Calculated properties

Within r2SCAN meta-GGA, Y4AsP2Se in P2/m (-1.5% biaxial strain in the (001) plane) (remark: without LO-TO splitting) is found to have a highest phonon wavenumber at q = 0 (without LO–TO splitting) of 315 1/cm.

Within TPSS, SiC in C2/m, no. 12 (-3.6% uniaxial strain along [100], other dimensions held) is found to have a strain energy of 19.70 meV per atom and a σ (uniaxial, tension positive) of -16.30 GPa.

Within HSE06 hybrid DFT, LiHgBiF6 in P3 (+0.5% uniaxial strain along [0001]) is found to have a computed electronic band gap of 4.72 eV.

Y2ScInN4 in Cmmm was studied in PET-MAD-S 1.6 (machine-learned potential), where its frequency of the lowest Γ-point optical mode (negative values denote imaginary frequencies) equals 90.17 1/cm.

Li2BaGeO4 in I-42m, no. 121 was studied in HSE06 hybrid DFT, where its computed electronic band gap equals 5.67 eV.

Within r2SCAN+D3(BJ), Ti3S2Se4 in P3m1, no. 156 is found to have a volume of 20.9 A^3/atom.

Within TM, IrRuGe in P-62m, no. 189 is found to have a near-Fermi-level density of states (DOS, window half-width ≈ 0.2 eV) of 1.059 states/eV per atom.

Na2YSbO4 in P2/m, no. 10 was studied in vdW-DF2, where its hole eff. mass (directional harmonic avg.) equals 1.087 mₑ, its G_Hill equals 43.39 GPa, its Young's modulus (Voigt–Reuss–Hill average) equals 109.3 GPa, its Poisson's ratio νH in the Hill approximation equals 0.259 and its vL (polycrystal) equals 5.463 km s⁻¹.

Within revTPSS, Pd9In2Sn in P-3m1, no. 164 (remark: doubtful: it includes the strain energy of another functional's geometry) is found to have an E_form of -0.51 eV/atom.

Within HSE03, SrMoF6 in C2/m, no. 12 (+0.75% biaxial strain in the (100) plane) is found to have a magnetic moment of 0.25 μB/atom.

Within optB86b-vdW, Ag3AuSe2 in R32 (+1% uniaxial strain along [11-20]) is found to have a computed electronic band gap of 0.00 eV. When unstrained Ag3AuSe2 (I4132) is measured, the band gap is 0.9 eV (powder, diffuse reflectance).

Gd3MoO6 in R-3, no. 148 was studied in HSE06 hybrid DFT (remark: doubtful: the run may have ended in a false, metastable or unconverged electronic or spin state), where its computed electronic band gap equals 1.67 eV.